{"compound": "B4C", "space_group": "Cm, monoclinic", "method": "HSEsol", "Debye temperature TD [K]": 1551, "observed": "B4C (rhombohedral, R-3m): Debye temperature = 1300 K"}
{"compound": "Heusler Pd2LiGe", "method": "r²SCANh", "Debye temperature TD [K]": 306, "observed": "Debye temperature = 244 K (from the heat capacity's T³ term, on a polycrystal)"}
{"compound": "layered perovskite Sr2RuO4", "space_group": "I4/mmm", "method": "HSEsol", "Debye temperature TD [K]": 512, "observed": "Debye temperature = 465 K (300 K, from elastic constants by resonant ultrasound spectroscopy)"}
{"compound": "TiRh", "space_group": "P4/mmm", "method": "r²SCANh", "Debye temperature TD [K]": 413, "observed": "TiRh (phase not stated): Debye temperature = 383 K (calorimetric)"}